{"compound": "K3Pr2YS6", "space_group": "C2/m", "method": "PET-OMat-S (machine-learned potential)", "V/N [Å^3/atom]": 27.9}
{"compound": "GaSnAgF6", "space_group": "P312, trigonal", "system": "20 GPa", "method": "DFT (PBEsol)", "V/N [Å^3/atom]": 11.8}
{"compound": "Ruddlesden–Popper Ti3Sr4O10", "system": "-1% biaxial strain parallel to (001)", "method": "TM", "V/N [Å^3/atom]": 12.6}
{"compound": "Zn2AuBa", "space_group": "R3m, rhombohedral", "method": "r2SCAN+SOC", "V/N [Å^3/atom]": 25.2}
{"compound": "Al2GaAs2Sb", "space_group": "Cm, monoclinic", "method": "r2SCAN meta-GGA", "V/N [Å^3/atom]": 24.9}
{"compound": "ZnS", "space_group": "R-3m, rhombohedral", "method": "HSE06+D3(BJ)", "V/N [Å^3/atom]": 19.5, "observed": "ZnS (16-layer polytype, P63mc): volume = 19.78 Å³/atom (diffraction)"}
{"compound": "ordered Hg0.5Zn0.5Se0.5Te0.5", "space_group": "Cc, monoclinic", "method": "PET-OMAD-S (machine-learned potential)", "V/N [Å^3/atom]": 28.0}
{"compound": "Sr4PBiO", "space_group": "I4mm, tetragonal", "method": "SevenNet-l3i5 (machine-learned potential)", "V/N [Å^3/atom]": 29.8}